PBEsol run on CsMnVF6 (space group P-31c) finished: volume = 18.3 Å³ per atom
r2SCAN run on Ba2CaWO6 (space group C2/m) finished: calculated band-gap energy = 3.32 eV; vs experiment: Ba2CaWO6 (I4/m): optical gap = 3.6 eV (at room temperature, from the onset of optical absorption)
HSE06 run on Na4KI5 (space group R-3m), on the lattice of Na4AgI5 finished: mean nearest-neighbour distance = 3.186 Å, mean distance between the potassium site and the 6 closest atoms = 3.399 Å
PBEsol run on LuMoN2 (space group R-3m) finished: volume = 11.1 Å³ per atom